Li$_{2}$PtF$_{6}$ (space group P4$_{2}$/mnm), (100) surface plane, 9.3 Å slab by optB86b-vdW => E$_{vac}$ − E$_{CBM}$ 8.08 eV
Pt$_{12}$Sn$_{3}$Pb (space group Im$\bar{3}$m) by PET-OMAD-S (machine-learned potential) => cell volume per atom 16.2 Å3/atom
GeP (space group R$\bar{3}$m), sheet, 4L by HSE06+D3(BJ) => theoretical E$_{g}$ 0.62 eV; vs experimental value: bulk GeP (C2/m): band gap 0.9 eV
BaRh$_{2}$Zn (space group R$\bar{3}$m), (11$\bar{2}$0) surface plane, 11.1 Å slab by HISS+SOC => average DOS within approximately ±0.2 eV of the Fermi level 0.252 states/eV per atom
Mo$_{3}$Co$_{3}$Al$_{2}$ (space group R32) by MACE-MPA-0 (machine-learned potential) => lowest Γ-point phonon frequency excluding acoustic modes (imaginary reported as negative) 37.85 cm⁻¹
PdRuF6 (space group R-3) by PBEsol => a-axis lattice constant 5.023 Å, unit cell dimension c 14.08 Å, crystallographic density D$_{x}$ 5.206 g/cc, average nearest-neighbor distance ⟨d$_{NN}$⟩ 1.948 Å, shortest interatomic distance 1.921 Å
ordered Cd$_{0.5}$Zn$_{0.5}$S (space group P$\bar{4}$m2), (100) surface plane, 17.7 Å slab by r2SCAN => theoretical direct band gap 2.092 eV
Y$_{2}$Fe$_{2}$CSi$_{2}$ (space group C2/m), $\mathrm{Vac_{Fe}}^{0}$, supercell size: 28 atoms, reference: pure elements by PBEsol => defect formation enthalpy ΔH$_{f}$ 3.25 eV
ordered SrMg$_{0.5}$Cd$_{1.5}$SbBi (space group Cm) by r2SCAN => ΔH$_{f}$ -0.64 eV/atom
ZrCoCu2 (space group I4/mmm), (100) surface, 5.4 Å film by r2SCAN => magnetic moment 0.19 μ_B/atom
omega-phase Ti, $\mathrm{Zr_{Ti}}$ (14-fold site), 1 of 36 replaced by HSE06 (remark: doubtful: it includes the strain energy of another functional's geometry) => substitution energy 0.34 eV
Zr$_{2}$Ta$_{3}$Si$_{4}$ (space group P2$_{1}$/c), $\mathrm{Vac_{Si}}^{0}$ (next to 1 Si, 5 Ta and 3 Zr), supercell size: 36 atoms, reference: pure elements by r2SCAN+rVV10 => defect formation enthalpy ΔH$_{f}$ 2.94 eV